Calculated properties

Calculations on ordered W0.75Mo0.25S1.25Se0.75 (P3m1, No. 156) (uniaxial strain ∥ [11-20]: +1.6%, transverse dimensions constant) with GFN1-xTB (tight binding) (remark: doubtful: it relaxed to a cell whose proportions differ from the given one's by over 8%) yield a lowest optical phonon at the zone centre (negative if imaginary) of 14.08 cm⁻¹. Calculations on cupric molybdate-III (-4.5% (010) biaxial strain, out-of-plane dimension fixed) with PET-OMat-S (machine-learned potential) (remark: not the ground state) yield an energy relative to the unstrained cell of 38.08 meV/atom and a mean in-plane stress, positive in tension of -12.95 GPa. Calculations on CdCu2SiSTeSe2 (Cm, No. 8) with DFT-PBEsol yield a bulk modulus of 69 GPa. Calculations on indium monobismuthide (P4/nmm, No. 129) with DFT-PBEsol yield a bulk modulus of 43 GPa. Calculations on Sc5InYN7 (scandium indium yttrium nitride) (R3m, No. 160) with PET-OMat-S+D3(BJ) (machine-learned potential) yield an elastic constant C44 of 123.4 GPa, a Poisson's ratio (Hill average) of 0.219, a longitudinal speed of sound in a polycrystal of 8.386 km/s, a transverse speed of sound in a polycrystal of 5.029 km/s and an elastic Debye temperature of 726.1 K. With DFT-PBEsol, we obtain for ZnMnP (zinc manganese phosphide) (P4/nmm, No. 129) (remark: doubtful: it relaxed to a cell whose proportions differ from the given one's by over 8%) an elastic constant C13 of 111.2 GPa, an elastic constant C33 of 293.2 GPa, an elastic constant C44 of 65.56 GPa, a largest spin moment on one atom of 0.634 μB, a Poisson's ratio (Hill average) of 0.300 and a longitudinal speed of sound in a polycrystal of 6.256 km/s. Calculations on zinc orthosilicate (I-42m, No. 121) with DFT (r2SCAN) yield a lowest optical phonon at the zone centre (negative if imaginary) of 144.1 cm⁻¹, a mean lattice thermal conductivity at 300 K of 19.24 W/(m K), a lattice thermal conductivity across the c axis at 300 K of 16.63 W/(m K), a lattice thermal conductivity along the c axis at 300 K of 24.46 W/(m K) and a mean lattice thermal conductivity at 300 K with a single isotope of each element of 20.07 W/(m K). With DFT-PBEsol, we obtain for Al4NP2As (Pmm2, No. 25) (uniaxial strain ε = +1% along [001]) a volume of 17.9 Å³ per atom. Calculations on MnFeSe2 (manganese iron selenide) (P-4m2, No. 115) with rVV10+SOC yield a calculated band gap of 0.00 eV. With DFT (r2SCAN), we obtain for HfZnAl2 (P4/mmm) a density of states within about 0.2 eV of the Fermi level of 0.235 states/eV per atom, a mean Fermi velocity of 8.773 10⁵ m/s, a Drude plasma energy (mean over directions) of 5.904 eV, a Drude plasma energy (in the basal plane) of 5.777 eV, a Drude plasma energy (along c) of 6.151 eV and a resistivity times mean free path, ρλ (mean over directions) of 14.33 10⁻¹⁶ Ω m². With DFT-PBEsol, we obtain for Mg2Cs2Si2O7 (P-31m, No. 162) a bulk modulus of 109 GPa. Calculations on tin(IV) hydride (C2/c, No. 15) (pressurized to 1 GPa) with HSE06+D3 (remark: doubtful: two programs disagree under rVV10) yield a change in volume of -17.27 %. Calculations on Lu3InC2F4 (Cm) with DFT-PBEsol yield a static dielectric constant of 22.0. With DFT (r2SCAN), we obtain for CaNaCO3F (P-6m2, No. 187) a formation energy of -2.57 eV per atom. With SOGGA11-X, we obtain for AuHg2AlS4 (gold mercury aluminum sulfide) (I-42m, No. 121) (keeping the AgHg2AlS4 lattice) (remark: doubtful) a calculated smallest direct gap of 2.749 eV. Calculations on Au2BaSiTe3Se (P1, No. 1) with DFT-PBEsol yield an elastic Debye temperature of 130.8 K. With hybrid DFT (HSE06), we obtain for ordered Sr0.5Ca0.5O (R-3m, No. 166) a calculated band gap of 4.89 eV. Calculations on D019 Ti3In (P63/mmc) with rSCAN yield a volume of 17.9 Å³ per atom. With hybrid DFT (HSE06), we obtain for CdHg3Zn2Se6 (cadmium mercury zinc selenide) (Cm, No. 8) a hole mass (harmonic mean over directions) of 0.144 m_e and an energy of mixing from Hg2ZnSe3 and Cd2ZnSe3 in the P3m1 structure of 0.905 meV/atom. Calculations on CsLiCdSe2 (I-4m2) with PET-OMat-S (machine-learned potential) yield a formation energy of -1.07 eV per atom. Calculations on Sn3Se4Te2 (P-3m1) with rVV10 yield a volume of 28.8 Å³ per atom. With DFT-PBEsol, we obtain for Pt4Hg intermetallic (R-3m, No. 166) a lowest optical phonon at the zone centre (negative if imaginary) of 37.65 cm⁻¹. With PET-OMAD-S (machine-learned potential), we obtain for Mg3AsCl3 (Pm-3m, No. 221) a shear modulus (Hill average) of 35.74 GPa, a Young's modulus (Hill average) of 88.13 GPa, an elastic constant C11 of 108.4 GPa, an elastic constant C12 of 28.33 GPa, an elastic constant C44 of 33.12 GPa and a Poisson's ratio (Hill average) of 0.233. With MACE-MPA-0 (machine-learned potential), we obtain for RhCuAl2 intermetallic (P4/mmm, No. 123) a volume of 13.3 Å³ per atom. Calculations on ordered ZrCuGe0.5Si0.5Sb (P-4m2, No. 115) with r2SCAN+D3(BJ) yield a formation energy of -0.47 eV per atom. With optB88-vdW, we obtain for rock-salt indium monoarsenide (uniaxial strain ε = -1.5% along [110]) a density of states within about 0.2 eV of the Fermi level of 0.620 states/eV per atom, a mean Fermi velocity of 7.879 10⁵ m/s, an energy relative to the unstrained cell of 1.071 meV/atom and a uniaxial stress, positive in tension of -0.943 GPa. With PET-OMat-S+D3(BJ) (machine-learned potential), we obtain for anatase titanium(IV) oxide (I41/amd, No. 141) a lowest optical phonon at the zone centre (negative if imaginary) of 115.6 cm⁻¹. With hybrid DFT (HSE06), we obtain for calcium pyrotantalate (C2/m, No. 12) a calculated band gap of 6.23 eV. Calculations on Ag2ScInBr6 (silver scandium indium bromide) (R3, No. 146) with DFT (r2SCAN) yield a density of 4.739 g/cm³, a mean distance to the nearest neighbour of 2.756 Å, a lattice constant a of 7.198 Å, a lattice constant c of 20.02 Å and a mean distance from the Ag site to its 6 nearest neighbours of 2.901 Å. With DFT (LDA), we obtain for cubic zirconium(III) nitride (-0.8% (110) biaxial strain) a volume of 11.5 Å³ per atom. Measurements on unstrained ZrN (Fm-3m) find a volume of 11.99 Å³/atom (diffraction). With PET-MAD-S 1.6 (machine-learned potential), we obtain for HfVAl2 intermetallic (I4/mmm, No. 139) a formation energy of -0.31 eV per atom. Calculations on Ag2HOCl (P4mm) with rVV10 (remark: without LO-TO splitting) yield a highest zone-center phonon of 3572 cm⁻¹.